Calculated properties

TM run on CaO6I2 (C2/c) finished: cell volume per atom = 15.0 Å³ per atom [measured: CaO6I2 (P21/c): volume 15.66 Å³/atom (diffraction)]